Computed values

compound & space group & experiment & functional & result \\
\hline
Sc₄MgSnC₂ & P6̄m2 & - & r²SCAN & electric field gradient (EFG) Vzz at carbon nuclei 0.55 ×10²¹ V/m²; ηQ(C) 0.00 \\
Ca₂Pt₄Ga₃As & P4̄m2 & - & r²SCAN & electric field gradient (EFG) Vzz at calcium nuclei 1.53 ×10²¹ V/m²; ηQ(Ca) 0.55; magnitude of e²qQ/h at the Ca site 1.51 MHz; highest-frequency Ca NQR line 0.313 MHz; electric field gradient (EFG) Vzz at arsenic nuclei -5.05 ×10²¹ V/m²; ηQ(As) 0.00 \\
Ca₂RhRuO₆ & P2₁/c & - & r²SCAN & electric field gradient (EFG) Vzz at calcium nuclei -2.18 ×10²¹ V/m²; ηQ(Ca) 0.12; magnitude of e²qQ/h at the Ca site 2.15 MHz; highest-frequency Ca NQR line 0.460 MHz; electric field gradient (EFG) Vzz at rhodium nuclei 1.43 ×10²¹ V/m²; ηQ(Rh) 0.91 \\
Ti₂V₄In₃C₃ & C2/c & - & r²SCAN & electric field gradient (EFG) Vzz at titanium nuclei 1.95 ×10²¹ V/m²; ηQ(Ti) 0.27; magnitude of e²qQ/h at the Ti site 11.7 MHz; highest-frequency Ti NQR line 2.48 MHz \\
SrRhCu & Imma & - & r²SCAN & electric field gradient (EFG) Vzz at strontium nuclei -0.82 ×10²¹ V/m²; ηQ(Sr) 0.37; magnitude of e²qQ/h at the Sr site 6.04 MHz; highest-frequency Sr NQR line 0.995 MHz; electric field gradient (EFG) Vzz at rhodium nuclei -8.14 ×10²¹ V/m²; ηQ(Rh) 0.18 \\
BaSrIn₂Sn₂ & P6₃/mmc & - & r²SCAN & electric field gradient (EFG) Vzz at barium nuclei 2.48 ×10²¹ V/m²; ηQ(Ba) 0.00; magnitude of e²qQ/h at the Ba site 14.2 MHz; highest-frequency Ba NQR line 7.08 MHz; electric field gradient (EFG) Vzz at strontium nuclei 1.72 ×10²¹ V/m²; ηQ(Sr) 0.00 \\
SrAgSi & P-6m2 & - & r²SCAN & electric field gradient (EFG) Vzz at strontium nuclei -2.99 ×10²¹ V/m²; ηQ(Sr) 0.00; magnitude of e²qQ/h at the Sr site 22.0 MHz; highest-frequency Sr NQR line 3.67 MHz; electric field gradient (EFG) Vzz at silver nuclei 15.4 ×10²¹ V/m²; ηQ(Ag) 0.00 \\
MgMnPd₁₄ & P4/mmm & - & r²SCAN & electric field gradient (EFG) Vzz at magnesium nuclei -0.08 ×10²¹ V/m²; ηQ(Mg) 0.00; magnitude of e²qQ/h at the Mg site 0.408 MHz; highest-frequency Mg NQR line 0.122 MHz; electric field gradient (EFG) Vzz at manganese nuclei -0.18 ×10²¹ V/m²; ηQ(Mn) 0.00 \\
CuGaI₄ & I4̄ & - & r²SCAN+rVV10 & electric field gradient (EFG) Vzz at copper nuclei -0.55 ×10²¹ V/m²; ηQ(Cu) 0.00; magnitude of e²qQ/h at the Cu site 2.91 MHz; highest-frequency Cu NQR line 1.46 MHz; electric field gradient (EFG) Vzz at gallium nuclei 0.26 ×10²¹ V/m²; ηQ(Ga) 0.00 \\
Sr₂Au₄SnSi₃ & P4̄m2 & - & r²SCAN & electric field gradient (EFG) Vzz at strontium nuclei 2.45 ×10²¹ V/m²; ηQ(Sr) 0.09; magnitude of e²qQ/h at the Sr site 18.1 MHz; highest-frequency Sr NQR line 3.01 MHz; electric field gradient (EFG) Vzz at tin nuclei -15.1 ×10²¹ V/m²; ηQ(Sn) 0.00 \\
Cu₃MgCr₈Se₁₆ & R3m & - & r²SCAN & electric field gradient (EFG) Vzz at magnesium nuclei -0.06 ×10²¹ V/m²; ηQ(Mg) 0.00; magnitude of e²qQ/h at the Mg site 0.312 MHz; highest-frequency Mg NQR line 0.094 MHz \\
Nb₄C₂PS & P6̄m2 & - & r²SCAN & electric field gradient (EFG) Vzz at carbon nuclei 0.46 ×10²¹ V/m²; ηQ(C) 0.00; electric field gradient (EFG) Vzz at phosphorus nuclei -1.07 ×10²¹ V/m²; ηQ(P) 0.00; electric field gradient (EFG) Vzz at sulfur nuclei 3.37 ×10²¹ V/m²; ηQ(S) 0.00 \\
TaNbS & P4/nmm & - & r²SCAN & electric field gradient (EFG) Vzz at tantalum nuclei 15.4 ×10²¹ V/m²; ηQ(Ta) 0.00; magnitude of e²qQ/h at the Ta site 1179 MHz; highest-frequency Ta NQR line 253 MHz; electric field gradient (EFG) Vzz at niobium nuclei 0.87 ×10²¹ V/m²; ηQ(Nb) 0.00 \\
C₄H₁₂F₃FeN₂O₄S & P1̄ & - & r²SCAN+rVV10 & electric field gradient (EFG) Vzz at sulfur nuclei 3.26 ×10²¹ V/m²; ηQ(S) 0.95; magnitude of e²qQ/h at the S site 5.47 MHz; highest-frequency S NQR line 3.12 MHz \\
Ra₂ZnSb₂ & Ibam & - & r²SCAN+rVV10 & electric field gradient (EFG) Vzz at radium nuclei 8.78 ×10²¹ V/m²; ηQ(Ra) 0.88; electric field gradient (EFG) Vzz at zinc nuclei 0.31 ×10²¹ V/m²; ηQ(Zn) 0.72; magnitude of e²qQ/h at the Zn site 0.925 MHz; highest-frequency Zn NQR line 0.256 MHz \\
GeS & P42/mnm & - & r²SCAN & electric field gradient (EFG) Vzz at germanium nuclei -3.74 ×10²¹ V/m²; ηQ(Ge) 0.95; magnitude of e²qQ/h at the Ge site 17.7 MHz; highest-frequency Ge NQR line 2.72 MHz; electric field gradient (EFG) Vzz at sulfur nuclei 0.91 ×10²¹ V/m²; ηQ(S) 0.79 \\
LaScAl & P4/nmm & - & r²SCAN & electric field gradient (EFG) Vzz at lanthanum nuclei -14.0 ×10²¹ V/m²; ηQ(La) 0.00; magnitude of e²qQ/h at the La site 69.5 MHz; highest-frequency La NQR line 14.9 MHz; electric field gradient (EFG) Vzz at scandium nuclei 0.60 ×10²¹ V/m²; ηQ(Sc) 0.00 \\
In₄SnBi & Pmmn & - & r²SCAN & electric field gradient (EFG) Vzz at tin nuclei 3.51 ×10²¹ V/m²; ηQ(Sn) 0.52; electric field gradient (EFG) Vzz at bismuth nuclei -17.4 ×10²¹ V/m²; ηQ(Bi) 0.62; magnitude of e²qQ/h at the Bi site 178 MHz; highest-frequency Bi NQR line 28.7 MHz \\
TbSnGe & Cmcm & - & r²SCAN & electric field gradient (EFG) Vzz at tin nuclei -18.1 ×10²¹ V/m²; ηQ(Sn) 0.16; electric field gradient (EFG) Vzz at germanium nuclei -10.8 ×10²¹ V/m²; ηQ(Ge) 0.60; magnitude of e²qQ/h at the Ge site 51.3 MHz; highest-frequency Ge NQR line 8.31 MHz \\
V₄GaC₂P & P6̄m2 & - & r²SCAN & electric field gradient (EFG) Vzz at gallium nuclei -12.8 ×10²¹ V/m²; ηQ(Ga) 0.00; magnitude of e²qQ/h at the Ga site 52.8 MHz; highest-frequency Ga NQR line 26.4 MHz; electric field gradient (EFG) Vzz at carbon nuclei 0.20 ×10²¹ V/m²; ηQ(C) 0.00 \\
WC-type tantalum monoarsenide & - & TaAs (I41md): field gradient asymmetry = 0.558 (for Ta, at the Ta site, at 4.2 K, by nuclear quadrupole resonance, on powdered single crystals) & r²SCAN & electric field gradient (EFG) Vzz at tantalum nuclei -1.67 ×10²¹ V/m²; ηQ(Ta) 0.00; magnitude of e²qQ/h at the Ta site 128 MHz; highest-frequency Ta NQR line 27.4 MHz; electric field gradient (EFG) Vzz at arsenic nuclei -0.40 ×10²¹ V/m²; ηQ(As) 0.00 \\
Mg₂Ir₃P & R3̄m & - & r²SCAN & electric field gradient (EFG) Vzz at magnesium nuclei -1.28 ×10²¹ V/m²; ηQ(Mg) 0.00; magnitude of e²qQ/h at the Mg site 6.18 MHz; highest-frequency Mg NQR line 1.85 MHz; electric field gradient (EFG) Vzz at phosphorus nuclei -2.26 ×10²¹ V/m²; ηQ(P) 0.00 \\
Sc6As2Se3S & C2/m & - & r²SCAN & electric field gradient (EFG) Vzz at arsenic nuclei 0.50 ×10²¹ V/m²; ηQ(As) 0.75; magnitude of e²qQ/h at the As site 3.74 MHz; highest-frequency As NQR line 2.04 MHz; electric field gradient (EFG) Vzz at sulfur nuclei -0.63 ×10²¹ V/m²; ηQ(S) 0.90 \\
Y3ZrSb4 & P2/c & - & r²SCAN+rVV10 & electric field gradient (EFG) Vzz at zirconium nuclei 0.77 ×10²¹ V/m²; ηQ(Zr) 0.09; magnitude of e²qQ/h at the Zr site 3.29 MHz; highest-frequency Zr NQR line 0.987 MHz \\
Tl₅AsSe & P2₁/m & - & r²SCAN+rVV10 & electric field gradient (EFG) Vzz at arsenic nuclei -4.04 ×10²¹ V/m²; ηQ(As) 0.39; magnitude of e²qQ/h at the As site 30.4 MHz; highest-frequency As NQR line 15.6 MHz; electric field gradient (EFG) Vzz at selenium nuclei -3.55 ×10²¹ V/m²; ηQ(Se) 0.80 \\
AgZnGaS3 & Cm & - & r²SCAN & electric field gradient (EFG) Vzz at silver nuclei -3.28 ×10²¹ V/m²; ηQ(Ag) 0.12; electric field gradient (EFG) Vzz at zinc nuclei 2.35 ×10²¹ V/m²; ηQ(Zn) 0.79; magnitude of e²qQ/h at the Zn site 6.93 MHz; highest-frequency Zn NQR line 1.90 MHz \\
GaSiSe & R3̄m & - & r²SCAN+rVV10 & electric field gradient (EFG) Vzz at gallium nuclei -8.75 ×10²¹ V/m²; ηQ(Ga) 0.00; magnitude of e²qQ/h at the Ga site 36.2 MHz; highest-frequency Ga NQR line 18.1 MHz; electric field gradient (EFG) Vzz at silicon nuclei 0.31 ×10²¹ V/m²; ηQ(Si) 0.00 \\
Nb2CoSi2 & Immm & - & r²SCAN & electric field gradient (EFG) Vzz at niobium nuclei 2.65 ×10²¹ V/m²; ηQ(Nb) 0.70; magnitude of e²qQ/h at the Nb site 20.5 MHz; highest-frequency Nb NQR line 3.28 MHz; electric field gradient (EFG) Vzz at cobalt nuclei 4.06 ×10²¹ V/m²; ηQ(Co) 0.27 \\
Cu2SiS3 & Fdd2 & - & r²SCAN & electric field gradient (EFG) Vzz at silicon nuclei -3.56 ×10²¹ V/m²; ηQ(Si) 0.61 \\
Sn(NH3)2F4 & P21/c & - & r²SCAN+rVV10 & electric field gradient (EFG) Vzz at tin nuclei -7.92 ×10²¹ V/m²; ηQ(Sn) 0.63; electric field gradient (EFG) Vzz at nitrogen nuclei -2.79 ×10²¹ V/m²; ηQ(N) 0.14; magnitude of e²qQ/h at the N site 1.38 MHz; highest-frequency N NQR line 1.08 MHz \\
W₂MoSe₂S₄ & P3m1 & - & r²SCAN+rVV10 & electric field gradient (EFG) Vzz at molybdenum nuclei -8.17 ×10²¹ V/m²; ηQ(Mo) 0.00; magnitude of e²qQ/h at the Mo site 4.34 MHz; highest-frequency Mo NQR line 1.30 MHz \\
Rb₃Na₂GaF₉ & P3̄m1 & - & r²SCAN & electric field gradient (EFG) Vzz at sodium nuclei -0.23 ×10²¹ V/m²; ηQ(Na) 0.00; magnitude of e²qQ/h at the Na site 0.590 MHz; highest-frequency Na NQR line 0.295 MHz; electric field gradient (EFG) Vzz at gallium nuclei 0.00 ×10²¹ V/m² \\